Simulation summary

- SbBO3, sheet: BEEF-vdW EA 2.38 eV
- Pt2Cu3 (space group Pm): HSE12s DOS within ~0.4 eV of EF 0.338 states/eV per atom
- ScIrCoGa (space group F-43m), (110) surface, 8.6 Å film: BEEF-vdW DOS within ~0.2 eV of EF 0.692 states/eV per atom
- Hf3ZrC2N2 (11-20) (space group R3m), thickness t = 6.5 Å: vdW-DF-cx DOS within ~0.2 eV of EF 0.506 states/eV per atom
- NiAs-type PtSn (space group P63/mmc), Fe dopant on a Pt site, 1 in every 16 substituted: DFT (r2SCAN) DOS within ~0.4 eV of EF 0.348 states/eV per atom, spin polarization ratio near the Fermi energy -3.44 %, highest spin magnetic moment among all atomic sites 2.681 μB
- SrIr2GaSn (space group P4/nmm): DFT (PBEsol) DOS within ~0.4 eV of EF 0.440 states/eV per atom
- BaCoGa4 (space group Pmma): PBEsol+DMFT largest lasting magnetic moment of any d shell in the paramagnetic regime 0.136 μB, instantaneous d-shell moment (maximum over sites) 1.373 μB
- BaCaZnN2 (space group I4mm): AM05 (remark: doubtful) electron band mass 0.68 m0
- Sc3CoIn2 (space group P4/mmm): DFT (PBEsol) cell parameter a 3.155 Å, lattice parameter c 11.66 Å, mass density 6.061 g/cm³, mean nearest-neighbor separation 2.886 Å, mean interatomic distance between cobalt and its 8 nearest neighbouring atoms 2.687 Å
- Na2AgAsS4 (1 0 0) (space group I-4), thickness t = 7.0 Å: DFT (r2SCAN) theoretical smallest direct gap 2.159 eV
- YFeAl4 (space group Pmma), Ti dopant on an Y site, 1 in every 4 substituted: hybrid DFT (HSE06) DOS within ~0.4 eV of EF 0.305 states/eV per atom
- W2MoReS8 (space group Imm2), Bi substituting for W, 1 in 4: rev-vdW-DF2 (remark: doubtful: it includes the strain energy of another functional's geometry) ΔE_sub 6.62 eV
- LaRh3Ga2 (space group P6/mmm), neutral vacant Ga site, 36-atom supercell, elemental reference states: PET-OMAD-S (machine-learned potential) energy of formation 2.72 eV
- Sr5Al5Sn (space group P-6m2), neutral vacant Sr site (16-fold site), 44-atom supercell, elemental reference states: r2SCAN+SOC energy of formation 1.60 eV
- LiNbFeSn (space group F-43m), Ru substituting for Fe, 1 in 8: hybrid DFT (HSE06) theoretical max. energy gap near EF 1.108 eV, theoretical electronic gap between occupied and empty levels 1.108 eV
- Cd2HgO3 (space group R-3m): DFT (PBEsol) lowest optical phonon frequency at Γ (imaginary shown as negative) 65.12 1/cm
- Co3ZnC (space group R-3m), Ga dopant on a Zn site, 1 in every 7 substituted: DFT (r2SCAN) (remark: doubtful: the cells may be in different spin or electronic states, so their differences needn't come from the stated change) cell parameter a 5.264 Å, lattice parameter c 6.447 Å, mean distance between the dopant and its 12 nearest neighbours 2.596 Å, ΔV/V (per-atom volumes) -3.002 %
- ScInO3 (space group R-3): DFT (PBEsol) theoretical max. energy gap near EF 2.961 eV, theoretical electronic gap between occupied and empty levels 2.961 eV
- copper zinc tin sulphide (Cu2ZnSnS4) (space group Pmn21): PBE0 theoretical electronic gap between occupied and empty levels 1.904 eV
- ferroelectric lithium metatantalate: B1WC theoretical max. energy gap near EF 5.224 eV, theoretical electronic gap between occupied and empty levels 5.224 eV [experimental value: band gap 4.53 eV (powder, diffuse reflectance)]
- Na2ThAs2 (10-11) (space group P-3m1), thickness t = 13.7 Å: HISS EA 4.20 eV
- MnZn11Ga (space group Cm): MACE-MPA-0 (machine-learned potential) atomic volume 15.8 Å^3/atom
- Na2TlInS4 (space group P2/m), neutral vacant Na site (site 2 of 2), 32-atom supercell, elemental reference states: DFT (r2SCAN) energy of formation 3.50 eV
- Sr4RhAg (1 1 0) (space group C2/c), thickness t = 14.3 Å: DFT (PBEsol) vacuum work function 2.79 eV
- AlTiSiN (10-10) (space group P63mc), thickness t = 12.3 Å: SOGGA (remark: doubtful: a label or description may not fit the structure that was computed) vacuum work function 3.72 eV
- Pb3Se2Te (space group P-3m1), (11-20) surface, 8.8 Å film: DFT (LDA) ionization potential (IP) 4.98 eV
- KCrSeTe (space group R3m): SevenNet-0 (machine-learned potential) (remark: without LO-TO splitting) highest Γ-point phonon frequency 197 1/cm
- Ti3B4 (space group C2/m), Ga substituting for B (3-fold site), 1 in 20: DFT (r2SCAN) ΔE_sub 3.39 eV
- Co2Pt3Ni2 (space group R3m), Au dopant on a Pt site (next to 3 Ni and 9 Pt), 8.33% Au doping: DFT (r2SCAN) DOS within ~0.4 eV of EF 0.913 states/eV per atom, spin polarization ratio near the Fermi energy -65.95 %, total spin moment per cell 24.44 μB, highest spin magnetic moment among all atomic sites 2.030 μB
- Hf3TiS8 (space group R-3m): DD-r2SCANH theoretical max. energy gap near EF 1.532 eV, theoretical electronic gap between occupied and empty levels 1.532 eV
- AcFBrI, sheet: hybrid DFT (HSE06) theoretical max. energy gap near EF 4.722 eV, theoretical electronic gap between occupied and empty levels 4.722 eV
- Sc3S4 (space group Cmmm): WC DOS within ~0.4 eV of EF 0.287 states/eV per atom, Voigt–Reuss–Hill shear modulus 56.52 GPa, Hill-averaged Young's modulus 137.8 GPa, VRH Poisson's ratio 0.219